DFT results

## ideal β-cristobalite silicon(IV) oxide, (110) biaxial strain, ε = +1%
PBEsol+D3(BJ) results
calculated smallest direct gap: 5.349 eV
observed: unstrained SiO2 (P42/mnm): optical gap 8.75 eV (single crystal, 290 K, optical absorption threshold)

## wurtzite AlN (space group P63mc), +2% uniaxial strain along [0001]
mBJ results
calculated smallest direct gap: 5.325 eV
observed: unstrained AlN (wurtzite, P63mc): band gap 6.1 eV (0 K)

## monoclinic lutetium disilicate (space group #12), (010) biaxial strain, ε = +2%
HSE06@PBE results
calculated smallest direct gap: 6.559 eV
observed: unstrained Lu2Si2O7 (C2/m): optical gap 7.15 eV (10 K, exciton peak in synchrotron VUV luminescence excitation)

## antifluorite magnesium methanide, uniaxially strained by -2.4% along [001]
GW (G0W0 from PBE) results
calculated smallest direct gap: 2.115 eV

## In4Ga3As7 (space group R3m), -2% biaxial strain in the (0001) plane
r²SCAN results
remark: doubtful: the gap is so narrow that the bands may be crossed or inverted
calculated smallest direct gap: 0.141 eV

## Mg3CdO4 (space group Pm-3m), -2% biaxial strain in the (001) plane
GGA-PBEsol results
calculated smallest direct gap: 3.156 eV

## rhombohedral ordered Mg0.5Cd0.5Al0.5Ga1.5O4 (space group #160)
LDA results
calculated smallest direct gap: 2.473 eV

## rhombohedral magnesium titanium trioxide (space group #160)
GW (G0W0 from PBE) results
calculated smallest direct gap: 4.189 eV
observed: MgTiO3 (R-3): band gap 3.7 eV (298 K)

## rhombohedral Al2LuO6Y (space group #155)
r²SCAN results
calculated smallest direct gap: 5.945 eV

## Hf2SnO6 (space group P-3m1)
HSE06@PBE results
calculated smallest direct gap: 4.823 eV

## InScY4N6 (space group P-6m2)
rVV10 results
calculated smallest direct gap: 0.853 eV

## tetragonal AlNbO6Pb2 (space group #123), biaxially strained by +3.6% in the (110) plane, cell otherwise fixed
PBE0@PBE results
calculated smallest direct gap: 3.345 eV